Calculated properties

According to MACE-MPA-0 (machine-learned potential), monoclinic SrC2 has a volume of 19.3 Å^3/atom. In the lab, it shows a volume of 19.25 Å³/atom (diffraction).
At the HSE06@PBE level, SrPbSn2O6 [I-42m] shows a theoretical minimum direct band gap of 3.111 eV.
According to PBE, Ag1 Cd1 Na1 Se4 Sn1 [C2, #5] (at 2 GPa) has a volume of 25.8 Å^3/atom.
At the PBE level, Al1 As1 I1 Na1 [Fmmm, #69] (+0.5% biaxial strain in the (010) plane) shows an a-axis length of 6.946 Å, a lattice constant b of 11.06 Å, a lattice parameter c of 11.78 Å, a D_calc of 3.696 g/cm^3, an avg. NN distance r_NN of 2.775 Å and a minimum distance from Na to its nearest neighbors of 3.391 Å.
According to PBEsol, InTi2S4I [P4/mmm] has a D_calc of 3.726 g/cm^3, an avg. NN distance r_NN of 2.460 Å, an a-axis length of 4.544 Å, a lattice parameter c of 10.05 Å and a mean distance d_avg of the 8 nearest atoms from the In site of 2.845 Å.
According to PET-OMat-S (machine-learned potential), Ag1 Cl6 Cs1 Ga1 K1 [P42/mmc, #131] has an E_form of -1.49 eV per atom.
According to PBEsol, Hf3Nb2WN6 [Cmmm] (at 5 GPa) has a N(E) within ~0.4 eV of E_F of 0.424 states/eV per atom.
At the PET-OMat-S (machine-learned potential) level, La2 Sb1 [I4/mmm, #139] (-2% biaxial strain in the (001) plane) shows a volume of 32.1 Å^3/atom. Experimentally, unstrained La2 Sb1 (I4/mmm) has a volume of 32.32 Å³/atom (diffraction).
At the LDA level, O4 Sc1 Ta1 [P-4m2, #115] (at 10 GPa) shows an a-axis length of 3.411 Å, a lattice parameter c of 4.969 Å, a D_calc of 8.329 g/cm^3 and a ΔV/V of -4.139 %.
According to PBEsol, Ge1 Si5 W3 [Cm, #8] (-3% biaxial strain in the (010) plane) has a strain energy of 49.15 meV atom⁻¹ and an average in-plane normal stress (+ tensile, − compressive) of -20.59 GPa.
At the rev-vdW-DF2 level, C2 Ge2 Si3 Sn1 [Cmm2, #35] (remark: doubtful: it includes the strain energy of another functional's geometry) shows an E_form of 0.38 eV per atom.
At the LDA level, Al3 As5 Ga5 P3 [P3m1, #156] shows an a-axis length of 3.910 Å, a lattice parameter c of 25.77 Å, a D_calc of 4.367 g/cm^3 and an avg. NN distance r_NN of 2.389 Å.
According to PBE, an atomically thin sheet of Ge1 Se1 (+1.5% uniaxial strain along a shortest lattice vector) has a CBM depth below vacuum of 3.48 eV.
At the PBEsol level, YLiSi [P-62m] shows a volume of 19.5 Å^3/atom.
At the B3LYP level, hexagonal GeSb2Te4 shows a theoretical minimum direct band gap of 1.017 eV.
According to PBE, HfAu2 [I4/mmm] has an E_form of -0.57 eV per atom.
At the LDA level, Ga3 In1 S4 [P3m1, #156] (on the lattice of InGa3Se4) shows a theoretical minimum direct band gap of 0.548 eV.
At the PBE level, Ge3 Si1 [P3m1, #156] (-4.5% biaxial strain in the (0001) plane) shows an out-of-plane strain ε_⊥ for the (0001) orientation of 1.524 %.
According to r2SCAN, Al1 C1 Hf1 Nb1 [P-6m2, #187] (remark: doubtful) has a total-energy difference E − E(ordered P-3m1) of 3.388 meV atom⁻¹.
According to MACE-MPA-0 (machine-learned potential), B1 Co1 Fe1 [Cm, #8] has a compression modulus of 234 GPa.
At the optB88-vdW level, Ti3GeO8 [P3m1] (remark: doubtful) shows a hole effective mass (harmonic mean over directions) of 1.326 m₀.
According to PBE, AgCrS2 [R3m] (-2% uniaxial strain along [0001]) has a volume of 18.4 Å^3/atom. Experiment gives unstrained AgCrS2 (R3m) a volume of 18.11 Å³/atom (diffraction).
At the PBEsol level, Al1 O3 Sc1 [R3c, #161] (+2% uniaxial strain along [1-100]) shows a theoretical minimum direct band gap of 4.787 eV.
At the PBE+D3(BJ) level, InGaO3 [Cm] shows a volume of 12.4 Å^3/atom. In the lab, InGaO3 (P63/mmc) shows a volume of 11.42 Å³/atom (diffraction).